DFT results

Formula, Space group, System, Functional, Remark, Result, experiment
C11b Cr2Al, I4/mmm, "+2% uniaxial strain along [110], other dimensions held", CHGNet 0.3.0 (machine-learned potential), -, lowest optical phonon at the zone centre (negative if imaginary) 189.6 cm⁻¹, -
CoZr3Ni2Si3, P3m1, -1% biaxial strain in the (0001) plane, PET-MAD-S 1.6 (machine-learned potential), -, volume 16 Å³ per atom, -
Au2CuIn3Sn6, Cm, -, DFT (PBE), -, theoretical band gap 0.0 eV, -
InAl5P6, P3m1, on the lattice of InAl5As6, DFT (PBEsol), -, static dielectric constant 12, -
ordered Ga0.5Al1.5O3, R-3, -, DFT-LDA, -, theoretical band gap 4.6 eV, "Ga0.5Al1.5O3 (alloy, R-3c): band gap = 7.88 eV (film, XPS energy-loss onset)"
ordered Zr0.5Hf0.5O2, P2/c, -, DFT (PBEsol), -, mean distance from the Hf site to its 6 nearest neighbours 2.080 Å, -
YInN2, I41/amd, -, HSE06@PBE, -, theoretical smallest direct gap 2.169 eV, -
fluorite ZrO2, -, -, DFT (PBEsol), -, mean electron effective mass 0.76 electron masses, -
PbSiO4, Pmn21, -, HSE06@PBE, -, theoretical smallest direct gap 1.254 eV, -
In8Te3Se3S2, Pm, +2% biaxial strain in the (001) plane, PBE+D3(BJ), -, volume 31 Å³ per atom, -
SrFe2TiO6, R32, -, BLYP, not the ground state, density of states within about 0.2 eV of the Fermi level 0.547 states/eV per atom; spin polarisation near the Fermi level -46.04 %; largest spin moment on one atom 3.241 μB, -
TaAsCl, R3m, +3.6% shear strain between [1-100] and [0001], PBE+D3(BJ), -, density of states within about 0.2 eV of the Fermi level 0.521 states/eV per atom; mean Fermi velocity 3.727 10⁵ m/s; energy relative to the unstrained cell 1.117 meV/atom; shear stress 0.539 GPa, -
La2MnCoSi2, P-4m2, -, DFT (PBEsol), -, density of states within about 0.2 eV of the Fermi level 0.911 states/eV per atom, -
Zr2Si3C3Sn2, R3m, -, DFT-LDA, -, density of states within about 0.2 eV of the Fermi level 0.389 states/eV per atom, -
Pb2SiGe3, P3m1, -, DFT-LDA, -, volume 28 Å³ per atom, -
TiPdPt2Si3Ge, Pm, -1.5% uniaxial strain along [001], DFT (PBEsol), -, longest distance from Pd to its first shell of neighbours 3.013 Å; mean transverse strain 0.597 %, -